* Tl2CdZnF6 (Fm-3m): DFT-PBEsol conduction-band effective mass 0.58 m0
* Au1 F6 Fe1 (R-3), (10-10) biaxial strain, ε = +1.6%: MACE-MPA-0 (machine-learned potential) (remark: without LO-TO splitting) ω_max(Γ) 614 cm^-1
* C1 Ge2 Pb2 Si3 (C2): DFT-r2SCAN ΔHf 0.37 eV per atom
* Ga1 S1 (Pnnm): DD-r2SCANH calculated bandgap energy 3.01 eV [experiment: Ga1 S1 (phase not stated): band gap = 2.53 eV (single crystal, 298 K, indirect)]
* SrSi2-type BaSi2, (001) plane strained biaxially by +2.4%, remaining dimensions unchanged: DFT-PBEsol elastic strain energy 10.85 meV per atom, ⟨σ∥⟩ (tension positive) 2.823 GPa
* Au6 Fr2 S3 Se1 (Cm): DFT-PBEsol average nearest-neighbor distance around Se (CN = 3) 2.441 Å, average nearest-neighbor distance around S (CN = 3) 2.319 Å
* Ac1 Rb1 S2 (P63/mmc): r2SCAN+D4 calculated bandgap energy 3.22 eV
* Ta2PtAl3 (R-3m): EAM (force field) (remark: doubtful: it relaxed to a cell whose proportions differ from the given one's by over 8%) polycrystalline shear modulus in the Voigt-Reuss-Hill approximation 32.44 GPa, Young's modulus (Voigt–Reuss–Hill average) 89.98 GPa, stiffness matrix element C11 174.0 GPa, stiffness matrix element C12 115.2 GPa, stiffness matrix element C13 108.0 GPa, stiffness matrix element C33 182.5 GPa
* Ga1 La1 Te2 (Pmc21): PET-OMat-S (machine-learned potential) elastic Debye temperature θD 224.4 K
* Al4 As3 In3 P4 (R3m): DFT-PBEsol ΔHf -0.35 eV per atom
* Al1 Cu1 S2 (R-3m): DFT-r2SCAN calculated bandgap energy 1.79 eV [experiment: Al1 Cu1 S2 (I-42d): band gap = 3.5 eV (optical absorption and thermoreflectance)]
* MgO (P42/mnm): DFT-r2SCAN V/N 12.3 Å3/atom [experiment: MgO (Fm-3m): volume = 9.34 Å³/atom (diffraction)]